Crystal  Space group  Case  Theory  Remark  Result  experimental value
Li4SO  P4/mmm  -  PET-MAD-S 1.6 (machine-learned potential)  -  cell volume per atom 11 A^3/atom  -
Hg4TeSe3  P-43m, cubic  -  PET-OMAD-S (machine-learned potential)  -  G_VRH 13.64 GPa; Young's modulus (Voigt–Reuss–Hill average) 37.32 GPa; Γ-point frequency of the computational cell's topmost phonon branch 161.6 cm-1; mixing energy relative to HgTe and HgSe in the F-43m structure 7.097 meV atom⁻¹; VRH Poisson's ratio 0.369; longitudinal wave velocity of the polycrystalline aggregate 2.861 km/s  -
rock-salt MgS  Fm-3m, cubic  -  LAK  -  cell volume per atom 18 A^3/atom  volume = 17.61 Å³/atom (diffraction)
half-Heusler MgAuSn  F-43m, cubic  -  LDA  -  cell volume per atom 21 A^3/atom  volume = 21.95 Å³/atom (diffraction)
PbTiO3 (lead titanium oxide)  P4mm, tetragonal  +2.25% biaxial (001) strain at constant perpendicular cell length  PBEsol  -  mean NN distance 2.008 angstrom; smallest first-neighbour distance of titanium 1.756 angstrom; longest Ti bond length in the first coordination shell 2.007 angstrom  -
Mo2AsB  P-6m2  -  r²SCAN  -  wavenumber of the lowest-lying optical phonon at the Brillouin zone centre (negative if imaginary) 201.4 cm-1; phonon-induced electrical resistivity parallel to the basal plane at 300 K 28.94 μΩ·cm; c-axis ρe-ph at 300 K 22.26 μΩ·cm; EPC constant λ 0.418; conduction-electron mean free path at 300 K 6.162 nm  -
AgIn  P-3m1  -  rSCAN  doubtful  electronic density of states near the Fermi level (within about 0.2 eV) 0.281 states/eV per atom; average Fermi velocity 11.02 10⁵ m/s  -
HfZrBSi  P4/mmm, tetragonal  -  AM05  -  cell volume per atom 16 A^3/atom  -
B2 CaCd  Pm-3m  -  optB88-vdW  -  cell volume per atom 28 A^3/atom  -
otavite (CdCO3)  -  +1.5% [0001] uniaxial strain, lateral dimensions fixed  PBEsol  -  energy relative to the unstrained structure 0.620 meV atom⁻¹; σ (uniaxial, tension positive) 1.440 GPa  -
B2 TiOs  Pm-3m, cubic  -  PBEsol  -  EPC constant λ 0.095; conduction-electron mean free path at 300 K 55.19 nm  -
zinc-blende InP  F-43m, cubic  -1.5% [111] uniaxial strain, lateral dimensions fixed  PBEsol  -  mean NN distance 2.524 angstrom; smallest first-neighbour distance of phosphorus 2.524 angstrom; longest P bond length in the first coordination shell 2.533 angstrom  -
zinc-blende CdSe  -  -  HSE06  -  calculated direct band gap 1.587 eV  band gap = 1.7 eV (zincblende, 300 K)
ZrS (zirconium sulfide)  P4/nmm, tetragonal  -  PBEsol  -  cell volume per atom 17 A^3/atom  volume = 19.88 Å³/atom (diffraction)
rutile SnO2  P42/mnm  -  AM05  -  average electron effective mass 0.19 m0  electron mass = 0.24 m_e (rutile)
α-GeTe  R3m, rhombohedral  at p = 2 GPa  B3PW91  -  calculated direct band gap 1.280 eV  -
white tin (Sn)  -  -  r²SCAN  -  basal-plane ρλ 8.226 10⁻¹⁶ Ω m²; ρλ along the c-axis 9.587 10⁻¹⁶ Ω m²  -
SrGaSiH  P3m1, trigonal  -  PBEsol  -  bulk modulus 56 GPa  -
SnSi3 (tin silicide)  R3m, rhombohedral  constrained to the GeSi3 lattice  LDA  -  electronic density of states near the Fermi level (within about 0.2 eV) 0.095 states/eV per atom  -
fcc Al  -  (110) in-plane biaxial strain of -1%  PBEsol  doubtful: the k-mesh, or the interpolation on it, may be too coarse  EPC constant λ 0.400; conduction-electron mean free path at 300 K 23.56 nm  unstrained Al (Fm-3m): electron–phonon coupling constant = 0.38 (by McMillan's formula, inverted McMillan formula from Tc and the Debye temperature)
Ti2CGe MAX phase  P63/mmc  +1.5% uniaxial strain along [0001]  LDA  -  cell volume per atom 13 A^3/atom  -
NaTlO2  R-3m  -3% biaxial strain in the (0001) plane  GLLB-SC  -  calculated direct band gap 2.318 eV  -
Na  Im-3m, cubic  at p = 4 GPa  PBEsol  -  elastic stiffness c44 10.38 GPa; VRH Poisson's ratio 0.392  Na (Im-3m) at ambient pressure: C44 = 4.19 GPa (single crystal, 299 K, low reliability); Na (bcc, Im-3m) at ambient pressure: Poisson's ratio = 0.34 (298 K)
CaBe2P2  P-3m1  -  PBEsol  -  calculated band gap Eg 0.6 eV  -
HfAu2Sn  Fm-3m  -  MACE-MPA-0 (machine-learned potential)  -  wavenumber of the lowest-lying optical phonon at the Brillouin zone centre (negative if imaginary) 65.71 cm-1  -
Ga4As3P  P-43m, cubic  -  LDA  -  mixing energy relative to GaAs and GaP in the F-43m structure 5.964 meV atom⁻¹  -
Zr2N2S  P-3m1, trigonal  (0001) in-plane biaxial strain of +2%  WC  -  hole effective mass (harmonic mean over directions) 0.433 m0  -
AlB2-type ScB2  P6/mmm  at 6 GPa  PBE  -  electronic density of states near the Fermi level (within about 0.2 eV) 0.302 states/eV per atom; average Fermi velocity 6.048 10⁵ m/s  -
BeZnS2 (beryllium zinc sulfide)  P-4m2, tetragonal  -  PBEsol  -  εs 8  -
YGaN2  P-4m2  at 5 GPa  r²SCAN  -  cell length a 3.437 angstrom; c-axis lattice parameter 4.798 angstrom; ρ 5.469 g cm⁻³; mean NN distance 2.049 angstrom; smallest first-neighbour distance of gallium 1.997 angstrom; longest Ga bond length in the first coordination shell 1.997 angstrom  -
ZnHg3S4 (zinc mercury sulfide)  P-43m, cubic  -  Stillinger-Weber (force field)  -  mixing energy relative to ZnS and HgS in the F-43m structure 12.43 meV atom⁻¹  -
CsSbF6  R-3  -  PBEsol  -  cell volume per atom 18 A^3/atom  volume = 18.62 Å³/atom (diffraction)